{"compound": "SrAgBiSe3", "space_group": "P21/m, No. 11", "method": "DFT-PBEsol", "mean atomic volume [Å³/atom]": 26.5}
{"compound": "Sr2Sb2O2Te3", "space_group": "C2/m", "method": "MACE-MPA-0+D3(BJ) (machine-learned potential)", "mean atomic volume [Å³/atom]": 26.3}
{"compound": "K2AgAuS2", "space_group": "C2/m, No. 12", "method": "DFT-PBEsol", "mean atomic volume [Å³/atom]": 26.2}
{"compound": "RuPtZnAl", "space_group": "F-43m, No. 216", "method": "DFT-r2SCAN", "mean atomic volume [Å³/atom]": 13.6}
{"compound": "PdSn4", "space_group": "P4/nbm", "expt.": "PdSn4 (Aea2): volume 23.55 Å³/atom (diffraction)", "method": "DFT-r2SCAN", "mean atomic volume [Å³/atom]": 24.1}
{"compound": "La3GeS2", "space_group": "Immm, No. 71", "method": "DFT-r2SCAN", "mean atomic volume [Å³/atom]": 27.5}
{"compound": "Hf2ZrMo3N6", "space_group": "P-62m, No. 189", "method": "DFT-PBEsol", "mean atomic volume [Å³/atom]": 10.8}
{"compound": "Ca3CoMnO6", "space_group": "R-3c, No. 167", "expt.": "volume 11.58 Å³/atom (diffraction)", "method": "PET-OMat-S+D3(BJ) (machine-learned potential)", "mean atomic volume [Å³/atom]": 11.6}
{"compound": "TaTe4Cl", "space_group": "C2/c, No. 15", "method": "r²SCAN+D3(BJ)", "mean atomic volume [Å³/atom]": 29.1}
{"compound": "rutile CrO2", "space_group": "P42/mnm", "expt.": "volume 9.50 Å³/atom (diffraction)", "method": "vdW-DF-cx", "mean atomic volume [Å³/atom]": 9.4}
{"compound": "LaO2", "space_group": "C2/m, No. 12", "method": "PET-OMAD-S+D3(BJ) (machine-learned potential)", "remark": "doubtful: it relaxed to a cell whose proportions differ from the given one's by over 8%", "mean atomic volume [Å³/atom]": 15.9}
{"compound": "Fe7Co", "space_group": "Fm-3m", "method": "DFT-r2SCAN", "remark": "doubtful", "mean atomic volume [Å³/atom]": 11.9}
{"compound": "InGaSTe", "space_group": "R3m, No. 160", "method": "PET-MAD-S 1.6+D3(BJ) (machine-learned potential)", "mean atomic volume [Å³/atom]": 28.2}
{"compound": "K4As3PH4", "space_group": "P1, No. 1", "method": "DFT-PBEsol", "mean atomic volume [Å³/atom]": 25.6}
{"compound": "Ag7In3", "space_group": "C2/m, No. 12", "method": "SevenNet-l3i5 (machine-learned potential)", "mean atomic volume [Å³/atom]": 19.4}
{"compound": "Hf2Fe2IrRhIn2", "space_group": "P-4m2, No. 115", "method": "PET-OMat-S (machine-learned potential)", "mean atomic volume [Å³/atom]": 16.2}
{"compound": "Mg5BeS3Te3", "space_group": "Cm, No. 8", "method": "WC", "mean atomic volume [Å³/atom]": 25.4}
{"compound": "LiPF6", "space_group": "Fm-3m", "method": "PET-MAD-S 1.6 (machine-learned potential)", "mean atomic volume [Å³/atom]": 12.0}
{"compound": "Ga3NPAs", "space_group": "Imm2, No. 44", "method": "DFT-HSE06", "mean atomic volume [Å³/atom]": 17.7}
{"compound": "MgZnGeSiO6", "space_group": "Cc, No. 9", "method": "rigid-ion Morse (force field)", "mean atomic volume [Å³/atom]": 11.7}
{"compound": "Ac2SeSH2", "space_group": "C2/m, No. 12", "method": "DFT-PBEsol", "mean atomic volume [Å³/atom]": 20.3}
{"compound": "HgZn4STe4", "space_group": "Imm2, No. 44", "method": "DFT-r2SCAN", "mean atomic volume [Å³/atom]": 27.9}
{"compound": "Al4Si4Te3Se", "space_group": "Pm, No. 6", "method": "rev-vdW-DF2", "mean atomic volume [Å³/atom]": 26.4}
{"compound": "Ca2Ta2NiPd11", "space_group": "I4/mmm, No. 139", "method": "DFT-r2SCAN", "mean atomic volume [Å³/atom]": 15.9}
{"compound": "BaAg2SiSe2Te2", "space_group": "C2, No. 5", "method": "DFT-HSE06", "mean atomic volume [Å³/atom]": 29.6}
{"compound": "MgCu2In", "space_group": "P63/mmc, No. 194", "method": "DFT-r2SCAN", "mean atomic volume [Å³/atom]": 16.5}
{"compound": "CaBiO3", "space_group": "P21/c, No. 14", "method": "DFT-r2SCAN", "mean atomic volume [Å³/atom]": 14.4}
{"compound": "Mo2Se3Te", "space_group": "P-1, No. 2", "method": "rVV10", "mean atomic volume [Å³/atom]": 23.1}
{"compound": "PtCoAl3", "space_group": "P21/m, No. 11", "method": "SG4", "mean atomic volume [Å³/atom]": 14.6}
{"compound": "ScCoCuIn", "space_group": "F-43m", "method": "DFT-PBEsol", "mean atomic volume [Å³/atom]": 15.1}
{"compound": "HfSnO4", "space_group": "Cmmm, No. 65", "method": "SevenNet-0 (machine-learned potential)", "mean atomic volume [Å³/atom]": 12.7}
{"compound": "Ba6Mg2In", "space_group": "Fmmm, No. 69", "method": "DFT-PBEsol", "mean atomic volume [Å³/atom]": 45.4}